Calculated properties

Hf3Rh6Zn2Ga (No. 71), at a pressure of 15 GPa / r2SCAN (remark: without LO-TO splitting) / ω_max(Γ) 237 cm^-1
Sr2CaPbTe4 (P2/m), +0.5% uniaxial strain along [001] / LDA / total energy per atom referenced to zero strain 0.125 meV/atom / uniaxial stress σ (positive in tension) 0.238 GPa
CdHgS2 (I-42d) / vdW-DF3-opt2 / V/N 25.9 Å³ per atom
RbIrS2 (No. 166) / r2SCAN / V/N 21.1 Å³ per atom
ZnHg2SSe2 (No. 36), same cell size and shape as CdHg2SSe2 / r2SCANh / theoretical band gap Eg 0.58 eV
MgCd3S4 (P3m1), +1.5% uniaxial strain along [0001] / PBEsol / static dielectric constant κ 8.8
KCa4Sb3 (No. 123) / HSE06 / theoretical band gap Eg 0.82 eV
Ru2Al3 (No. 139), +2% axial strain in the [100] direction / r2SCAN+rVV10+SOC / V/N 13.6 Å³ per atom
AlB3P2As2 (No. 156) / r2SCAN / cell length a 3.405 Å / lattice constant c 11.66 Å / density 3.846 g cm⁻³ / avg. NN distance rNN 2.059 Å / minimum first-shell distance around B 1.981 Å / longest center-to-vertex distance in the B coordination polyhedron 2.091 Å
Cd3HgSSe2Te (Cm) / rVV10 (remark: doubtful: it includes the strain energy of another functional's geometry) / ΔH_mix relative to Cd4SSe2Te (I-42m) and Hg4SSe2Te (I-42m) 2.514 meV/atom
CdHgZn5Te7 (No. 160) / HSE06 / theoretical band gap Eg 1.31 eV
Ta2Mo (No. 12) / TASK / DOS near EF (about ±0.2 eV) 0.882 states/eV per atom / mean Fermi speed 5.075 10⁵ m/s
NaPVO4 (No. 82), same cell size and shape as NaBVO4 / r2SCAN / avg. NN distance rNN 1.667 Å / average distance from the P site to its 4 nearest neighbors 1.525 Å
InGa2P3 (No. 44) / r2SCAN / V/N 22.0 Å³ per atom
MgGaTlSe2Te2 (No. 5) / HSE06 / theoretical band gap Eg 1.26 eV
cubic CaFeO3 / HSE06 (remark: without LO-TO splitting) / ω_max(Γ) 607 cm^-1
TiTaNbRu3 (P3m1) / HSE06 / formation enthalpy -0.59 eV atom⁻¹
CrFeB8 (No. 10) / PBEsol / V/N 7.1 Å³ per atom
TiSi2C3 (No. 119), +1.5% axial strain in the [001] direction / r2SCAN / cell length a 3.138 Å / lattice constant c 13.82 Å / density 3.419 g cm⁻³ / avg. NN distance rNN 1.922 Å / minimum first-shell distance around Ti 2.029 Å / longest center-to-vertex distance in the Ti coordination polyhedron 2.029 Å
Co2NiPt3Cu6 (No. 12) / PBEsol / ΔH_mix relative to CoPtCu2 (R-3m) and NiPtCu2 (R-3m) 6.257 meV/atom / Poisson's ratio (Voigt–Reuss–Hill average) 0.326 / isotropic aggregate VP 5.000 km s⁻¹ / polycrystalline transverse sound velocity 2.539 km s⁻¹ / Debye temperature derived from elastic moduli 366.8 K
tetragonal LaVO4 (No. 141) / r2SCAN / bulk modulus 116 GPa; vs observed: LaVO4 (I41/amd): bulk modulus = 93 GPa (nanostructure, high-pressure XRD)
Ca4NiPt3Ga2 (No. 8) / PET-OMat-S (machine-learned potential) / polycrystalline transverse sound velocity 2.115 km s⁻¹ / Debye temperature derived from elastic moduli 254.5 K
ZrNb2Mn (No. 71) / PBEsol (remark: without LO-TO splitting) / ω_max(Γ) 244 cm^-1
ordered Ge0.75Si0.25O2 (No. 47) / r2SCAN / cell length a 2.827 Å / lattice constant b 6.146 Å / lattice constant c 6.183 Å / density 5.781 g cm⁻³ / avg. NN distance rNN 1.844 Å
Ba2LaNbO6 (No. 87), +1.6% axial strain in the [100] direction / r2SCAN+rVV10 / total energy per atom referenced to zero strain 1.631 meV/atom / uniaxial stress σ (positive in tension) 2.045 GPa
Y6P3TeS2 (C2/m) / LDA (remark: doubtful: it includes the strain energy of another functional's geometry) / formation enthalpy -1.87 eV atom⁻¹
ZnAsSe2S (No. 2) / MACE-MPA-0+D3(BJ) (machine-learned potential) (remark: without LO-TO splitting) / ω_max(Γ) 365 cm^-1
CsKPdC2 (No. 156) / PBEsol / theoretical band gap Eg 1.58 eV
K2TeO4 (No. 139) / PBEsol / elastic tensor component C13 26.81 GPa / elastic tensor component C33 102.5 GPa / elastic tensor component C44 19.42 GPa / Poisson's ratio (Voigt–Reuss–Hill average) 0.256 / isotropic aggregate VP 5.452 km s⁻¹ / polycrystalline transverse sound velocity 3.123 km s⁻¹
In2GaAl2P5 (I-4m2) / PBEsol / V/N 22.2 Å³ per atom
CsLiGeF6 (P312), +1.5% biaxial strain in the (0001) plane / HSE06+BSE / lowest direct exciton binding energy 3.038 eV / EX (lowest bright state) 6.424 eV / 589 nm refractive index with excitonic contributions included 1.467
ordered CaSn2Se0.5S2.5 (No. 65) / r2SCAN / hole effective mass (harmonic mean over directions) 0.110 m0 / maximum zone-centre vibrational frequency of the computational cell 220.9 cm^-1